EAM (force field) gives CoNi2Pd in P4/mmm (+2% biaxial strain in the (001) plane) a volume of 12.2 Å³ per atom.
PBEsol gives SrPtAl2 in P21/m a volume of 21.7 Å³ per atom.
MACE-MPA-0 (machine-learned potential) predicts that SrHfN2O8 in P-3 has a volume of 12.1 Å³ per atom.
PET-MAD-S 1.6 (machine-learned potential) gives SrPd2Pb2 in P4/nmm a volume of 25.3 Å³ per atom.
PET-OMat-S (machine-learned potential) gives Sc4Ir2Zn in R-3m a volume of 19.3 Å³ per atom.
r²SCAN gives Al5GaN5As in P1 (+1.2% biaxial strain in the (001) plane) a volume of 12.3 Å³ per atom.
r²SCAN gives MgB4 in Pnma (+1.2% biaxial strain in the (100) plane) a volume of 9.0 Å³ per atom. In the lab, unstrained MgB4 (Pnma) shows a volume of 9.04 Å³/atom (diffraction).
PET-OMat-S (machine-learned potential) predicts that Mn2Fe4CoNi5 in Pmm2 (-1% uniaxial strain along [010]) has a volume of 11.1 Å³ per atom.